ordered Zr0.25Ti1.75N in Cm, biaxial ε∥ = +1%, (001) plane by DFT-PBEsol => volume per atom 12.7 Å³ per atom
Ga2Al3P2As3 in Imm2 by DFT-PBE => volume per atom 22.5 Å³ per atom
ordered Ga0.5Al0.5P in R3m, uniaxial strain ∥ [1-100]: +3% by DFT-PBE (remark: doubtful) => electron effective mass m* 0.14 m_0
SnSi7 in I-42m by HSE06@PBE => computed E_gap 1.00 eV
ZnGeN2 in P-6m2 by rVV10 => volume per atom 13.8 Å³ per atom [experiment: ZnGeN2 (Pna21): volume 11.40 Å³/atom (diffraction)]
Ag4In2SnSb in Pmm2 by LAK (remark: doubtful: it relaxed to a cell whose proportions differ from the given one's by over 8%) => volume per atom 24.3 Å³ per atom
TaInB4 (tantalum indium boride) in Pmmm by r2SCAN+SOC => D(EF) 0.243 states/eV per atom
orthorhombic tridymite (SiO2) in C2221, -4.5% uniaxial strain along [010] by DFT-PBE => lattice parameter a 5.071 Å, length of lattice vector b 8.521 Å, unit-cell parameter c 8.589 Å, volumetric mass density 2.150 g/cm^3, mean NN distance 1.620 Å, shortest center-to-vertex distance in the Si coordination polyhedron 1.615 Å [experiment: SiO2 (C2221): a = 5.034, b = 8.755, c = 8.212 Å (diffraction, on the paper's own axes); unstrained SiO2 (α-tridymite, C2221): density 2.26 g/cm³]
BaSrTi2O6 (barium strontium titanium oxide) in P4/mmm, biaxial ε∥ = -3%, (110) plane by DFT-PBE => lattice parameter a 3.966 Å, unit-cell parameter c 7.733 Å, volumetric mass density 5.695 g/cm^3, mean NN distance 2.106 Å, shortest center-to-vertex distance in the O coordination polyhedron 1.899 Å, maximum distance from O to its first-shell neighbors 1.983 Å
VSe2 (vanadium selenide), free-standing 2D crystal by HSEsol => maximum local spin moment 1.278 μ_B
TiPtS4 (titanium platinum sulfide) in P-3m1 by PBE+D3(BJ) => volume per atom 18.2 Å³ per atom
KInS2 (potassium indium sulfide) in R-3m by MACE-MPA-0 (machine-learned potential) => volume per atom 24.6 Å³ per atom [experiment: KInS2 (C2/c): volume 27.91 Å³/atom (diffraction)]
Cu3In2AlO6 in C2/m, +1.5% uniaxial strain along [001] by DFT-PBE => strain energy 0.777 meV atom⁻¹, uniaxial normal stress (compression negative) 1.440 GPa
InAlBi2 in R-3m by DFT (LDA) (remark: without LO-TO splitting) => highest-frequency Γ mode without LO–TO splitting 189 cm-1
NaLaHf2O6 in P4/mmm by DFT (r2SCAN) => volumetric mass density 7.552 g/cm^3, mean NN distance 2.192 Å, lattice parameter a 4.052 Å, unit-cell parameter c 8.234 Å, average Hf-site bond length (6 nearest neighbors) 2.050 Å
AlBN2 in Pmm2 by HSE06@PBE => computed E_gap 3.95 eV
Cu2HgSnSe4 (copper mercury tin selenide) in I-4, +2% (001) biaxial strain, out-of-plane dimension fixed by SevenNet-l3i5 (machine-learned potential) => strain energy 6.876 meV atom⁻¹, mean in-plane normal stress in the tension-positive convention 2.058 GPa
Fe3Co3Si2 (iron cobalt silicide) in R3m, biaxial ε∥ = +0.5%, (0001) plane by DFT (LDA) => net magnetic moment μ 1.21 μB/atom [experiment: unstrained Fe1.5Co1.5Si (alloy, Fm-3m): saturation moment per atom 1.405 μB (1.8 K, SQUID magnetometry)]
Hf3V2S2Se8 in P3m1 by PBE+D3(BJ) => formation energy -1.08 eV per atom
Ag3Au3Pb2 intermetallic in R3m, in the unit cell of Ag3Au3Sn2 by DFT-PBEsol => mean NN distance 2.868 Å, average Pb-site bond length (8 nearest neighbors) 2.886 Å
HfMoCN in P3m1, biaxial ε∥ = -1%, (0001) plane by LAK => density of electronic states g(E) within roughly 0.2 eV on either side of the Fermi level 0.356 states/eV per atom, average band velocity magnitude at EF 3.613 10⁵ m/s
Ge3SiO8 in C2/m by GLLB-SC => computed lowest direct bandgap 4.457 eV
Al2W3 in C2/m by DFT-PBEsol => volumetric mass density 13.14 g/cm^3, mean NN distance 2.678 Å, lattice parameter a 13.03 Å, length of lattice vector b 4.366 Å, unit-cell parameter c 2.718 Å, β (conventional cell) 98.13 degrees
RbNa7Ni2O6 (rubidium sodium nickel oxide) in C2/m by PBE+U => maximum local spin moment 1.630 μ_B